DFT results

| formula | symmetry | case | method | remark | result | experiment |
|---|---|---|---|---|---|---|
| Zn2HgCd3Te6 | Cm | - | PBEsol | - | volume 32.0 Å³ per atom | - |
| 8H-SiC | P6_3mc | +3% strain along [0001], no Poisson relaxation | Vashishta (force field) | - | energy relative to the unstrained cell 11.51 meV/atom; uniaxial stress, positive in tension 11.44 GPa | - |
| CuLaO3 | R-3c | under biaxial strain of -1.5% in the (10-10) plane | HSE06 | doubtful | calculated band gap 0.43 eV | - |
| Al8NiZr2 | P4/mmm | - | LDA | - | formation energy -0.51 eV per atom | - |
| ZnIn2GeN4 | I-42m | - | r2SCAN+rVV10+SOC | - | volume 13.3 Å³ per atom | - |
| ZnPt2Sc3 | P4/mmm | - | MS1 | - | formation energy -1.03 eV per atom | - |
| Gd2B | R-3m | - | SOGGA | - | net magnetic moment 5.14 μB per atom | - |
| HfSi2 | P6_222 | at the lattice parameters of VSi2 | r2SCAN+SOC | - | density of states within about 0.2 eV of the Fermi level 0.307 states/eV per atom | - |
| Zn3Cd2MgTe6 | P3m1 | - | LDA | - | volume 29.9 Å³ per atom | - |
| ZrWS4 | Cm | - | r2SCAN+D3(BJ) | - | density of states within about 0.2 eV of the Fermi level 0.446 states/eV per atom | - |
| infinite-layer NiLaO2 | - | under biaxial strain of -1.6% in the (001) plane | LDA | doubtful | net magnetic moment 0.00 μB per atom | - |
| Ga3InP3Sb | P3m1 | - | PBEsol | - | volume 23.4 Å³ per atom | - |
| AlIn3Sb2As2 | C2 | under 0.5 GPa | SevenNet-l3i5 (machine-learned potential) | - | lowest optical phonon at the zone centre (negative if imaginary) 46.38 cm⁻¹ | - |
| Cu4FeS4 | I-42m | - | PBEsol | - | density of states within about 0.2 eV of the Fermi level 0.340 states/eV per atom; spin polarisation near the Fermi level 87.40 %; largest spin moment on one atom 2.898 μB | - |
| SnPt2La | R-3m | - | PET-OMAD-S (machine-learned potential) | - | bulk modulus 100 GPa | - |
| AuAlS2 | C2/c | +0.75% biaxial strain in the (001) plane | evGW0@PBEsol | - | calculated smallest direct gap 1.885 eV | - |
| Al2NiLa | Cmcm | - | LDA | - | density of states within about 0.2 eV of the Fermi level 0.619 states/eV per atom | - |
| ZnNiCoSc3 | I4/mmm | - | N12 | - | density of states within about 0.4 eV of the Fermi level 0.699 states/eV per atom; energy of mixing from Sc3Co2Zn and Sc3Ni2Zn in the P4/mmm structure 3.398 meV/atom | - |
| ilmenite-type SnZnO3 | - | - | SevenNet-l3i5 (machine-learned potential) | - | volume 11.9 Å³ per atom | - |
| Al5GaN3As3 | P3m1 | at the lattice parameters of GaAl5N3P3 | PBEsol | - | calculated band gap 0.00 eV | - |
| Lu3AlC | Pm-3m | on the lattice of Sc3AlC | LDA | - | density of states within about 0.2 eV of the Fermi level 0.278 states/eV per atom | - |
| GaV2C MAX phase | - | under biaxial strain of +1.5% in the (0001) plane | PBEsol | - | volume 11.8 Å³ per atom | - |
| AlGa4P2As3 | R3m | under biaxial strain of -3% in the (0001) plane | LDA | - | calculated smallest direct gap 0.931 eV | - |
| Mg3S2Se | Immm | - | HSE06 | - | calculated smallest direct gap 3.248 eV | - |
| Mg3In2O6 | R3m | - | PBEsol | - | mean electron effective mass 0.29 electron masses | - |
| Sn6SiO8 | F-43m | at 10 GPa | HISS | - | volume 15.8 Å³ per atom | Sn6SiO8 (P63mc) at ambient pressure: volume = 18.77 Å³/atom (diffraction) |
| ZrNi6Al | P4/mmm | -3% biaxial strain in the (110) plane | PBEsol | - | lowest optical phonon at the zone centre (negative if imaginary) 141.8 cm⁻¹ | - |
| MgNiP | P-6m2 | - | PBEsol | - | formation energy -0.61 eV per atom | - |
| Pb2TeI2 | R-3m | - | r2SCAN+rVV10 | - | mean electron effective mass 0.25 electron masses | - |
| SnAg2GeTe4 | Fmm2 | - | r²SCAN | without LO-TO splitting | highest zone-center phonon frequency 218 cm⁻¹ | - |
| NiZrP | P-6m2 | - | LDA | - | density of states within about 0.2 eV of the Fermi level 0.596 states/eV per atom; mean Fermi velocity 3.981 10⁵ m/s | - |
| ordered Sn0.4Si0.5Ge0.1 | Imm2 | - | LDA | doubtful: it includes the strain energy of another functional's geometry | energy of mixing from Sn2Si3 and Sn2Ge3 in the Imm2 structure 3.715 meV/atom | - |